DFT results

* SrMg2Bi2 [I4/mmm], +2% biaxial strain in the (001) plane: optB88-vdW mean atomic volume 31.8 Å³ per atom
* Sn$_{2}$ZrHfSe$_{4}$Te$_{4}$ [C2/m]: r2SCAN+D3(BJ) mean atomic volume 28.4 Å³ per atom
* GaB$_{2}$N$_{2}$P [I-4m2], at 3 gigapascals: TM mean atomic volume 9.4 Å³ per atom
* tetradymite-type Bi$_{2}$Te$_{2}$Se [R-3m]: DFT-LDA mean atomic volume 30.9 Å³ per atom
* Cu$_{2}$MgSiSe$_{3}$Te [Cm]: HSEsol+SOC mean atomic volume 22.9 Å³ per atom
* InAlTi$_{6}$N$_{2}$ [Fm-3m]: PET-OMAD-S (machine-learned potential) mean atomic volume 14.0 Å³ per atom
* NbTaGa$_{2}$O$_{8}$ [P2]: SevenNet-0+D3(BJ) (machine-learned potential) mean atomic volume 10.8 Å³ per atom
* GaAlNAs [P2221], -1% biaxial strain in the (010) plane: DFT (PBEsol) mean atomic volume 15.8 Å³ per atom
* SnPbCdSe$_{2}$Te [Imm2]: DFT (PBEsol) (remark: doubtful: it relaxed to a cell whose proportions differ from the given one's by over 8%) mean atomic volume 27.3 Å³ per atom
* Hf$_{2}$SnSiO$_{8}$ [C2/m]: DFT-LDA mean atomic volume 10.9 Å³ per atom
* CaZrSb [P4/nmm]: HSE06 hybrid DFT mean atomic volume 26.6 Å³ per atom
* Fe3Ge [Pm-3m], +0.8% biaxial strain in the (001) plane: r2SCAN meta-GGA mean atomic volume 12.4 Å³ per atom; vs measured: unstrained Fe3Ge (P63/mmc): volume = 12.21 Å³/atom (diffraction)
* TiCu$_{4}$Te$_{2}$S$_{2}$ [Fmm2]: HSE06 hybrid DFT mean atomic volume 21.0 Å³ per atom
* In$_{4}$GaP$_{2}$As$_{3}$ [Imm2]: r2SCAN meta-GGA mean atomic volume 26.2 Å³ per atom
* CdNaCsS$_{2}$ [I-4m2]: BLYP mean atomic volume 31.1 Å³ per atom
* SnCdCu$_{2}$S$_{2}$Se$_{2}$ [C2], -0.75% equibiaxial strain in (001): r2SCAN+rVV10 mean atomic volume 22.3 Å³ per atom
* In$_{2}$ScN$_{3}$ [P-3m1], -0.75% equibiaxial strain in (0001): SevenNet-0 (machine-learned potential) mean atomic volume 12.4 Å³ per atom
* BiCa$_{4}$Te$_{2}$Br [I4/mmm]: SCAN+rVV10 mean atomic volume 31.8 Å³ per atom
* Sn$_{2}$Pb$_{3}$MgS$_{6}$ [P3m1]: PET-OMAD-S (machine-learned potential) mean atomic volume 23.6 Å³ per atom
* RuO2 [Pa-3]: DFT (PBEsol) mean atomic volume 9.3 Å³ per atom; vs measured: RuO2 (P42/mnm): volume = 10.46 Å³/atom (diffraction)
* Rh$_{3}$BaB$_{2}$ [P6/mmm], -2% equibiaxial strain in (0001): optB88-vdW mean atomic volume 14.0 Å³ per atom
* AlB$_{2}$P$_{2}$As [I-4m2]: SCAN mean atomic volume 15.0 Å³ per atom
* PtNiSi4 [R-3m]: TPSS mean atomic volume 14.7 Å³ per atom
* SO$_{3}$ (sulfur trioxide) [P2$_{1}$/c], +1.5% equibiaxial strain in (001): SevenNet-l3i5+D3(BJ) (machine-learned potential) mean atomic volume 13.9 Å³ per atom; vs measured: unstrained SO3 (P21/c): volume = 13.78 Å³/atom (diffraction)
* Hg$_{4}$Se$_{3}$Te [R3m], -1.2% equibiaxial strain in (11-20): DFT (PBEsol) mean atomic volume 29.9 Å³ per atom
* BaCO$_{3}$ (barium carbonate) [R3m], -0.5% equibiaxial strain in (0001): r2SCAN+rVV10 (remark: doubtful: it relaxed to a cell whose proportions differ from the given one's by over 8%) mean atomic volume 14.4 Å³ per atom; vs measured: unstrained BaCO3 (Pnma): volume = 15.22 Å³/atom (diffraction)
* Ga$_{3}$AlPt$_{4}$Ge$_{4}$ [P-43m]: r2SCAN meta-GGA mean atomic volume 17.6 Å³ per atom
* GaPd$_{2}$Sc [P6$_{3}$/mmc]: HSE06 hybrid DFT mean atomic volume 17.1 Å³ per atom; vs measured: GaPd2Sc (Fm-3m): volume = 15.97 Å³/atom (diffraction)
* CdBeGe$_{2}$As$_{4}$ [I-4]: DFT (PBEsol) mean atomic volume 22.2 Å³ per atom
* Sb3P [P-1]: HSE06+D3(BJ) mean atomic volume 25.8 Å³ per atom
* PtNb$_{2}$Ta$_{2}$ [Cm], uniaxial strain ∥ [010]: +3.6%: BEEF-vdW mean atomic volume 17.9 Å³ per atom
* HgGa$_{3}$Ti$_{4}$ [I4/mmm]: DFT (PBEsol) mean atomic volume 15.8 Å³ per atom